{"formula": "Ir4LaSr", "sg": "F-43m", "xc": "HSE06", "volume [Å³ per atom]": 18.8}
{"formula": "V2B", "sg": "I4/mcm", "xc": "LDA", "volume [Å³ per atom]": 10.1}
{"formula": "TaTe4", "sg": "P4/mcc", "case": "+1.12% shear strain between [110] and [001]", "xc": "PBEsol", "lowest optical phonon at the zone centre (negative if imaginary) [cm⁻¹]": 46.69}
{"formula": "Ir3Ti2Sr", "sg": "P4/mmm", "case": "same cell size and shape as LaTi2Ir3", "xc": "HISS", "theoretical band gap [eV]": 0.00}
{"formula": "TiSiC2", "sg": "P6_3mc", "xc": "MACE-MPA-0 (machine-learned potential)", "formation energy [eV per atom]": -0.12}
{"formula": "SnAg2Cu", "sg": "I4/mmm", "xc": "HSE06", "elastic constant C33 [GPa]": 108.5, "elastic constant C44 [GPa]": 29.70, "Poisson's ratio (Hill average)": 0.424}
{"formula": "Al2InB2N5", "sg": "Imm2", "xc": "PBEsol", "remark": "without LO-TO splitting", "highest zone-center phonon [cm⁻¹]": 933}
{"formula": "Sn2AlCuO6", "sg": "R3", "case": "pressure: 8 GPa", "xc": "PBEsol", "density of states within about 0.2 eV of the Fermi level [states/eV per atom]": 0.658}
{"formula": "InAu3", "sg": "Pm-3m", "xc": "sX-LDA", "theoretical band gap [eV]": 0.00}
{"formula": "CaPdN", "sg": "P42/mmc", "case": "on the lattice of CaNiN", "xc": "PBEsol+DMFT", "largest lasting moment of a d shell in the paramagnet [μB]": 0.000, "largest instantaneous moment of a d shell [μB]": 0.851, "mass enhancement of the quasiparticles": 1.034}
{"formula": "GaAl3N4", "sg": "R3m", "xc": "HSE06", "theoretical smallest direct gap [eV]": 4.455, "experimental value": "GaAl3N4 (alloy, P63mc): band gap 5.2 eV (film, doped, 295 K, photoluminescence)"}
{"formula": "C54 titanium digermanide", "sg": "Fddd", "case": "biaxially strained by +0.5% in the (001) plane", "xc": "r2SCAN", "longest distance from Ge to its first shell of neighbours [Å]": 2.933, "strain normal to the (001) plane [%]": -0.194}
{"formula": "CrRbS2", "sg": "R3m", "case": "biaxially strained by +2% in the (10-10) plane", "xc": "HSE06", "largest spin moment on one atom [μB]": 3.063, "energy relative to the unstrained cell [meV/atom]": 6.522, "mean in-plane stress, positive in tension [GPa]": 2.344}
{"formula": "Be3CdS3Se", "sg": "Pmm2", "xc": "PBEsol+D3(BJ)-ATM", "volume [Å³ per atom]": 16.7}
{"formula": "K3F2Br", "sg": "Immm", "xc": "r2SCAN+rVV10", "electron effective mass [electron masses]": 0.47}
{"formula": "In2TaNbO8", "sg": "P2", "xc": "HSE06+BSE", "binding energy of the lowest direct exciton [eV]": 0.641, "energy of the lowest bright exciton [eV]": 4.588, "refractive index at 589 nm with excitons": 2.271}
{"formula": "Sn4BN3", "sg": "Pm-3m", "xc": "mBEEF", "volume [Å³ per atom]": 13.8}
{"formula": "In2ZnLaAl", "sg": "I-4m2", "case": "same cell size and shape as MgLaZnIn2", "xc": "OFR2", "density of states within about 0.2 eV of the Fermi level [states/eV per atom]": 0.469}
{"formula": "AlGa2In", "sg": "R-3m", "xc": "PET-MAD-S 1.6 (machine-learned potential)", "volume [Å³ per atom]": 19.5}
{"formula": "Zn3Ag2Mg", "sg": "P6/mmm", "case": "same cell size and shape as MgPd2Zn3", "xc": "PBEsol", "resistivity times mean free path, ρλ (along c) [10⁻¹⁶ Ω m²]": 9.496}
{"formula": "ZrBiCuS4", "sg": "Imma", "case": "pressure: 0.5 GPa", "xc": "HSE06", "theoretical smallest direct gap [eV]": 1.139}
{"formula": "SnMg2S3O", "sg": "Cm", "xc": "r2SCAN+D3(BJ)", "remark": "doubtful", "mean electronic relative permittivity": 4.917, "long-wavelength refractive index (mean over directions)": 2.217}
{"formula": "InCu2", "sg": "Cmcm", "xc": "r2SCAN", "volume [Å³ per atom]": 15.0}
{"formula": "Ga4N2PAs", "sg": "R3m", "case": "on the lattice of Al4N2PAs", "xc": "r2SCAN", "mean distance to the nearest neighbour [Å]": 2.056, "mean distance from the Ga site to its first shell of neighbours [Å]": 2.047}
{"formula": "Cu4SrSb2", "sg": "R-3m", "xc": "PET-OMat-S (machine-learned potential)", "remark": "doubtful: the cell is unstable against strain in DFT", "elastic constant C11 [GPa]": 115.2, "elastic constant C12 [GPa]": 56.32, "elastic constant C13 [GPa]": 40.77, "elastic constant C33 [GPa]": 98.92, "elastic constant C44 [GPa]": -51.60}
{"formula": "Mo3Co", "sg": "Immm", "case": "-0.5% axial strain in the [001] direction", "xc": "EAM (force field)", "lowest optical phonon at the zone centre (negative if imaginary) [cm⁻¹]": 134.0}
{"formula": "BiTeSe", "sg": "C2/m", "xc": "r2SCAN", "remark": "doubtful", "electron effective mass [electron masses]": 0.19}
{"formula": "delta-Pd2Al3", "sg": "P-3m1", "case": "at 3 GPa", "xc": "optB88-vdW", "remark": "without LO-TO splitting", "highest zone-center phonon [cm⁻¹]": 333}
{"formula": "HfNbRh6", "sg": "P4/mmm", "xc": "PBEsol", "bulk modulus [GPa]": 264}
{"formula": "Zn2FeZr3", "sg": "P4/mmm", "xc": "PET-OMat-S (machine-learned potential)", "volume [Å³ per atom]": 17.8}
{"formula": "ZrLaGe", "sg": "P4/nmm", "xc": "OFR2", "theoretical band gap [eV]": 0.00}
{"formula": "SnPbSSe", "sg": "C2/m", "xc": "r2SCAN", "lowest optical phonon at the zone centre (negative if imaginary) [cm⁻¹]": -57.52}